First-principles data

Hf$_{4}$GeC$_{2}$S (P$\bar{6}$m2, hexagonal) was studied in r2SCAN+rVV10, where its atomic volume equals 15.2 Å3/atom.

SnZnSeTe (P63mc) was studied in rVV10, where its atomic volume equals 31.2 Å3/atom.

RbMg$_{4}$P$_{2}$Sb (P4/mmm, tetragonal) was studied in r²SCAN, where its atomic volume equals 26.9 Å3/atom.

AlScN$_{2}$ (C2/m, monoclinic) (+1.5% biaxial strain in the (100) plane) was studied in r²SCAN, where its atomic volume equals 10.2 Å3/atom.

Within PBEsol, TiWMo2Si8 (Pmmm) is found to have an atomic volume of 13.4 Å3/atom.

Within MS0, AuIn (I4$_{1}$/amd, tetragonal) is found to have an atomic volume of 19.5 Å3/atom.

tetradymite-type Bi$_{2}$Se$_{2}$Te (at 3 GPa) was studied in r2SCAN+rVV10, where its atomic volume equals 28.9 Å3/atom. Experimentally, Bi2Se2Te (R-3m) at ambient pressure has a volume of 29.43 Å³/atom (diffraction).

Within r2SCAN+D3(BJ), Mg2CdI6 (C2/m) is found to have an atomic volume of 35.1 Å3/atom.

Within r2SCAN+rVV10, O3-LCO (+1.2% uniaxial strain along [1-100]) is found to have an atomic volume of 7.9 Å3/atom. Measurements on unstrained LiCoO2 (R-3m) find a volume of 8.06 Å³/atom (diffraction).

Within LDA, SrBa$_{3}$S$_{4}$ (R$\bar{3}$m, rhombohedral) is found to have an atomic volume of 29.7 Å3/atom.

Within MACE-MPA-0 (machine-learned potential), NbTaGe (Fmmm) is found to have an atomic volume of 17.4 Å3/atom.

TaAlB$_{4}$ (P6/mmm, hexagonal) was studied in PBEsol, where its atomic volume equals 8.8 Å3/atom.

WReTeSe$_{3}$ (Pmn2$_{1}$, orthorhombic) was studied in vdW-DF3-opt1, where its atomic volume equals 21.5 Å3/atom.

TiAlSi (P3$_{2}$12, trigonal) was studied in PBEsol, where its atomic volume equals 15.1 Å3/atom.

Na$_{3}$Sr$_{3}$AsSb$_{2}$ (P$\bar{6}$2m, hexagonal) was studied in LDA, where its atomic volume equals 28.6 Å3/atom.

Ag$_{2}$GaAl$_{2}$ (P$\bar{3}$m1, trigonal) was studied in LDA, where its atomic volume equals 17.3 Å3/atom.